Calculated properties

GGA-PBE gives trigonal ScIn2GaN4 (P3m1, no. 156) a CBM effective mass of 0.14 mₑ.

PET-OMat-S (machine-learned potential) predicts that rhombohedral Al2SbAs (R3m, no. 160) ((0001) biaxial strain, ε∥ = -2.4%, ε⊥ = 0) (remark: without LO-TO splitting) has a highest phonon wavenumber at q = 0 (without LO–TO splitting) of 365 cm⁻¹.

PET-OMat-S+D3(BJ) (machine-learned potential) gives tetragonal Cu2PbTiSe4 (I-4, no. 82) an elastic stiffness constant C11 of 65.97 GPa, an elastic stiffness constant C12 of 52.25 GPa, an elastic stiffness constant C13 of 51.83 GPa, an elastic stiffness constant C33 of 61.99 GPa and an elastic stiffness constant C44 of -12.70 GPa.

GGA-PBE gives NbSiC2 (P3m1) (P3m1 order with 12% unlike pairs) a cell volume per atom of 12.3 Å³ per atom.

r²SCAN+D3(BJ) predicts that NbPtTe4 (P2/m) has a cell volume per atom of 27.0 Å³ per atom.

PBEsol+D3 predicts that tetragonal In3GaAs2Bi2 (P-4m2, no. 115) has a cell volume per atom of 31.3 Å³ per atom.

LDA gives hexagonal ReSSe (P-6m2, no. 187) an electronic density of states near the Fermi level (within about 0.2 eV) of 0.838 states/eV per atom.

GGA-PBEsol gives monoclinic Nb3Co3SnGeSi2 (Pm, no. 6) (+1% uniaxial deformation along [100]) a cell volume per atom of 15.2 Å³ per atom.

HSE predicts that rhombohedral Sb2S3 (R-3m, no. 166) has a calculated bandgap energy of 0.57 eV. In experiments on Sb2S3 (orthorhombic, Pnma), the band gap is 1.72 eV (298 K, direct).

GGA-PBEsol predicts that Sc3TaO7 (C2221) has a cell volume per atom of 11.6 Å³ per atom.

MACE-MPA-0 (machine-learned potential) gives cubic Ba2ZrRuO6 (Fm-3m, no. 225) a shear modulus (VRH average) of 81.26 GPa, a VRH Young's modulus of 208.8 GPa, a VRH Poisson's ratio of 0.285, a polycrystalline longitudinal sound velocity of 6.429 km/s, a transverse wave speed cT in a polycrystalline solid of 3.525 km/s and a ΘD (elastic) of 482.1 K.

PET-OMAD-S (machine-learned potential) gives orthorhombic WTiO4 (Cmmm, no. 65) (-1% (100) biaxial strain) a cell volume per atom of 10.6 Å³ per atom.

MACE-MPA-0 (machine-learned potential) gives tetragonal NaGa4 (I4/mmm, no. 139) ((001) biaxial strain, ε∥ = -3.6%, ε⊥ = 0) a strain energy per atom of 12.98 meV atom⁻¹ and a mean biaxial stress (tension positive) of -3.070 GPa.

r²SCAN predicts that trigonal ZrNb2CN2 (P3m1, no. 156) has a formation energy of -1.23 eV/atom.

GGA-PBE predicts that monoclinic B4N3As (Cm, no. 8) has a cell volume per atom of 7.8 Å³ per atom.

GGA-PBEsol gives orthorhombic Nb2Se5 (Pmmn, no. 59) an electronic density of states near the Fermi level (within about 0.4 eV) of 0.335 states/eV per atom, a shear modulus (VRH average) of 5.58 GPa, a VRH Young's modulus of 15.70 GPa, a VRH Poisson's ratio of 0.406, a polycrystalline longitudinal sound velocity of 2.731 km/s and a transverse wave speed cT in a polycrystalline solid of 1.087 km/s.

GGA-PBEsol gives hexagonal HgS (P6_3mc, no. 186) (initialized in form 2 of P63mc) a compression modulus of 60 GPa. Experimentally, HgS (P3221) has a bulk modulus of 19.4 GPa (powder, high-pressure X-ray diffraction to 20 GPa).

HSE06@PBE predicts that rhombohedral Y3AlO6 (R3, no. 146) (-3.6% uniaxial deformation along [11-20]) has a calculated bandgap energy of 6.48 eV.

EAM (force field) gives cubic Mo6PtAl (Pm-3, no. 200) (-1% uniaxial deformation along [001]) a cell volume per atom of 16.1 Å³ per atom.

GGA-PBE predicts that SnSi3 (P-4m2) (+2% biaxial strain in the (110) plane, other dimensions held) has a strain energy per atom of 9.059 meV atom⁻¹ and a mean biaxial stress (tension positive) of 3.000 GPa.

MACE-MPA-0 (machine-learned potential) gives rhombohedral Ge3Si3N8 (R3, no. 146) a lowest ω_opt(Γ) (< 0 if imaginary) of 167.9 cm⁻¹.

PET-OMat-S (machine-learned potential) gives tetragonal MoFeCuZn (P4mm, no. 99) a lowest ω_opt(Γ) (< 0 if imaginary) of 122.4 cm⁻¹.

GGA-PBEsol predicts that rhombohedral Hf4WC5 (R-3m, no. 166) has a cell parameter a of 3.212 Å, a c of 39.41 Å, a ρ of 13.55 g/cc, a mean nearest-neighbour distance of 2.259 Å, a smallest first-neighbour distance of carbon of 2.208 Å and a longest C–neighbour distance in the first coordination sphere of 2.299 Å.

HSE06@PBE gives rhombohedral Ru4GeSi3 (R3, no. 146) (remark: doubtful: the step to a band edge, which was taken from another method's bands, may not hold here) a calculated bandgap energy of 0.28 eV.